Calculated properties

## P1 Pb1 Sb1 Si1 (R3m, #160)
rev-vdW-DF2 results
average volume per atom: 32 Å³ per atom

## B1 N1 (P-6m2, #187), P = 8 GPa
rVV10 results
average volume per atom: 8 Å³ per atom
observed: B1 N1 (F-43m) at ambient pressure: volume = 5.91 Å³/atom (diffraction)

## Be5Sc (P6/mmm), -1.5% biaxial strain in the (0001) plane
LDA results
average volume per atom: 10 Å³ per atom

## cubic K2TeCl6 (Fm-3m), at 1 GPa
r²SCAN results
average volume per atom: 28 Å³ per atom
observed: K2TeCl6 (Fm-3m) at ambient pressure: volume = 28.96 Å³/atom (diffraction)

## bismuth tantalum oxide BiTaO4 (Cmmm, #65)
PBE results
average volume per atom: 15 Å³ per atom
observed: BiTaO4 (Pnna): volume = 13.72 Å³/atom (diffraction)

## C2 Hf1 N3 Ti4 (R3m, #160), under biaxial strain of +0.5% in the (0001) plane
r²SCAN results
average volume per atom: 10 Å³ per atom

## B5 N6 Sb1 (P-6m2, #187)
r2SCAN+D3(BJ) results
average volume per atom: 11 Å³ per atom

## magnesium cadmium zinc oxide MgCdZnO3 (P2_1, #4), under biaxial strain of +1.5% in the (001) plane
MACE-MPA-0+D3(BJ) (machine-learned potential) results
average volume per atom: 13 Å³ per atom

## barium iron molybdenum selenide Ba2FeMoSe6 (I4/m, #87), P = 1.5 GPa
MACE-MPA-0 (machine-learned potential) results
average volume per atom: 25 Å³ per atom

## niobium molybdenum sulfide NbMoS4 (P2/m, #10)
GFN1-xTB (tight binding) results
average volume per atom: 17 Å³ per atom

## WMoO6 (P4mm)
MACE-MPA-0 (machine-learned potential) results
average volume per atom: 15 Å³ per atom

## In (Fm-3m, #225)
PBEsol results
average volume per atom: 26 Å³ per atom
observed: In (I4/mmm): volume = 26.02 Å³/atom (diffraction)

## h-ScN (P63/mmc), started as P63/mmc
PBEsol results
average volume per atom: 13 Å³ per atom
observed: ScN (Fm-3m): volume = 10.94 Å³/atom (diffraction)

## lanthanum platinum boride LaPt2B (P6_222, #180), under biaxial strain of +4.5% in the (0001) plane
PBE results
average volume per atom: 18 Å³ per atom
observed: unstrained LaPt2B (P6222): volume = 17.38 Å³/atom (diffraction)

## Sn-Al compound SnAl2 (Immm, #71), P = 2 GPa
PET-OMAD-S (machine-learned potential) results
average volume per atom: 19 Å³ per atom

## NbP (I41md)
PET-OMAD-S (machine-learned potential) results
average volume per atom: 16 Å³ per atom